DFT results

| crystal | space group | case | measured | method | remark | result |
|---|---|---|---|---|---|---|
| monoclinic Bi1 La3 S6 | P2₁/m | - | - | r²SCAN | - | net magnetic moment μ 0.00 Bohr magnetons per atom |
| trigonal Mn1 Se4 Ti1 | P3̄m1 | - | - | r²SCAN | - | incompressibility 25 GPa |
| Ti3Te2 | I4/mmm | - | - | r2SCAN+D4 | - | formation enthalpy -0.64 eV/atom |
| BaMg2O3 | Immm | - | - | Boltzmann equation in r2SCAN | - | off-diagonal share of the lattice thermal conductivity at room temperature from r2SCAN Boltzmann transport 4.04 %; lattice thermal conductivity anisotropy ratio κ_max/κ_min at room temperature (BTE, r2SCAN) 1.41; r2SCAN BTE phonon thermal conductivity κph in the direction of poorest heat conduction at room temperature 7.92 W/(m K); average phonon linewidth-to-frequency ratio at room temperature from the Boltzmann transport equation with r2SCAN 1.84 %; mean phonon thermal conductivity at room temperature calculated with the r2SCAN functional 9.57 W/(m K) |
| tetragonal La2 Sn1 Te1 | I4₁/amd | temperature: 300, mass of: Te, mass: 300.0 | - | Boltzmann equation in r2SCAN, with Te's mass set to 300 | without scattering by electrons; metallic, and in good metals electrons carry most of the heat; the lattice part leaves out scattering by electrons, so may be too high | r2SCAN lattice thermal conductivity κ_lat in the b direction at room temperature from the Boltzmann transport equation with one element's mass altered 11.32 W/(m K); c-axis lattice thermal conductivity at room temperature from the Boltzmann transport equation in r2SCAN with the atomic mass of one element altered 5.89 W/(m K) |
| Bi3VO7 | P-1 | (001) surface | - | r2SCAN+rVV10 | - | surface energy 0.51 J m-2 |
| cubic O1 S3 Zn4 | P4̄3m | - | - | a thermal average over PBEsol's bands (fitted to HSE06's, with spin-orbit coupling) | - | conductivity effective mass of holes from the HSE06 band structure 1.092 m_e |
| Li2ZnMnF6 | R3 | - | - | HSE | - | computed Eg (direct) 5.25 eV |
| Sr2P6O17 | P21 | - | - | r²SCAN | - | formation enthalpy -2.57 eV/atom |
| orthorhombic Au4 In1 Sb3(201) surface | Cmmm | - | - | r2SCAN+rVV10 | - | vacuum work function 4.65 eV |
| Pr2Sn2O7 | Fd-3m | - | - | r²SCAN | - | relative Sn-s weight at the conduction band edge 35.7 % |
| alpha-La₂S₃ | - | - | volume = 25.78 Å³/atom (diffraction) | r²SCAN | - | volume per atom 25.2 A^3/atom |
| α-Tl₂Te₂O₅ | - | - | - | a fit to the RPA's screening (on r2SCAN's bands) | - | range-separation parameter μ 1.26 Å⁻¹ |
| ScTi2N3 | P-3m1 | double counting: following, bands: r2scan, kelvin: 600, wavelength: 5000 | - | r2SCAN+DMFT at 600 K with no U on the anions | - | PM-phase bandgap Eg in the DMFT calculation of optical spectra 0.0 eV; reflectance at a wavelength of 5000 nm from dynamical mean-field theory 95 %; DMFT absorption coefficient at 5000 nm 52.2 per μm; DMFT optical conductivity integrated up to 0.5 eV, normalized to the band-structure value 97 %; flat-surface solar absorptivity calculated by DMFT 38.8 %; T_vis of a 10 nm metal film from DMFT 74 % |
| CsAlTiO4 | Imm2 | (011) surface | - | r²SCAN | perhaps lowered by a distortion | surface energy 0.79 J m-2 |
| Co2V2O7 | P21/c | temperature: 300 | - | Boltzmann equation in PET-OMat, on a structure that the potential relaxed and DFT didn't | without scattering by spins | orientationally averaged κph at room temperature from the BTE with MLIP force constants 3.95 W/(m K); κL along the highest-κL direction (BTE, MLIP, 300 K) 4.39 W/(m K); lowest principal lattice thermal conductivity (LTC) at room temperature from a phonon BTE calculation with a machine learning potential (MLP) 3.38 W/(m K); max/min LTC anisotropy at room temperature (MLIP-BTE) 1.30; orientation-averaged phonon thermal conductivity at room temperature excluding phonon-isotope scattering (BTE with MLIP force constants) 3.95 W/(m K); κph(300 K) along a from Boltzmann transport with a machine-learned force field 3.56 W/(m K) |
| orthorhombic Ge1 Hf1 Mn1 | Pnma | - | - | r²SCAN | - | volume per atom 16.5 A^3/atom |
| rhombohedral ordered PbTe₀.₅Se₀.₅(101̄7) surface | R3̄m | - | - | r²SCAN | - | surface energy 0.29 J m-2 |
| monoclinic As4 Ba3 Cu4(011) surface | C2/m | - | - | r²SCAN | - | vacuum work function 2.38 eV |
| Ba3ZnTa2O9 | P-3m1 | - | - | HSE | - | computed Eg (direct) 5.14 eV |
| triclinic Co2 O10 P3 | P1̄ | - | - | r2SCAN+U | - | D_calc 2.73 g/cm3; energy above the convex hull of competing phases 52 meV atom⁻¹ |
| Sc3Cu4Ge4 | Immm | (121) surface | - | r²SCAN | - | surface energy 1.31 J m-2 |
| orthorhombic O3 Sr1 Ti1 | Amm2 | wavelength: 589 | - | HSE | - | 589 nm refractive index calculated with the HSE06 hybrid functional 2.22; double refraction at 589 nm calculated from HSE06 hybrid-functional bands 0.016 |
| MoFe₂ Laves phase(213̄0) surface | - | - | - | r²SCAN | - | vacuum work function 4.10 eV |
| La2Pd4Si3P | P4mm | - | - | r²SCAN | - | net magnetic moment μ 0.00 Bohr magnetons per atom |
| cubic Al2 Ni6 Zr3 | Im3̄m | - | - | r2SCAN, Reuss's bound at 300 K | - | r2SCAN Reuss-averaged bulk modulus at room temperature 148.5 GPa |
| monoclinic K1 O1 Rb6 | C2/c | - | - | r²SCAN | - | net magnetic moment μ 0.00 Bohr magnetons per atom |
| orthorhombic Ba3 In1 | Pnma | - | - | r²SCAN | - | volume per atom 53.0 A^3/atom |
| FeNbO4 | C2/m | temperature: 300, grain: 50 | - | Boltzmann equation in PET-OMat, on a structure that the potential relaxed and DFT didn't | without scattering by spins | lattice contribution to the thermal conductivity along b at room temperature (Boltzmann transport, ML interatomic potential) 10.59 W/(m K); c-axis κ_lat at room temperature from Boltzmann transport with a machine-learned force field 6.78 W/(m K); average lattice thermal conductivity at room temperature for a grain size of 50 nm (BTE, machine-learning potential) 4.36 W/(m K) |
| tetragonal Ag1 Te2 Y1 | P4̄2₁m | - | - | HSEsol | - | volume per atom 28.7 A^3/atom |
| rhombohedral La6 O12 W1 | R3̄ | temperature: 300, mass of: W, mass: 92.9 | - | Boltzmann equation in PET-MAD, on a structure that the potential relaxed and DFT didn't, with W's mass set to 92.9 | - | wave-like tunneling fraction of κL at room temperature from the Boltzmann transport equation with a machine learning potential and one element's atomic mass altered 16.37 %; relative contribution of four-phonon processes to the scattering of heat-carrying modes at room temperature, from the Boltzmann transport equation with a machine-learned potential and one element's atomic mass modified 3.9 %; mean free path Λ50 at which the normalized cumulative κ_lat reaches 0.5 (BTE with an ML potential, one element's mass modified, T = 300 K) 29.2 nm; κ_lat(300 K) along the a axis from the BTE with MLIP force constants and mass substitution on one element 2.50 W/(m K); κL along b at room temperature (BTE, MLIP, one element's mass modified) 2.50 W/(m K); MLIP-based κph parallel to c at room temperature from the Peierls–Boltzmann equation, with one element assigned a different atomic mass 3.14 W/(m K) |
| Mg5SeS4 | R-3m | - | - | G0W0 with spin-orbit coupling | - | computed band gap 3.74 eV |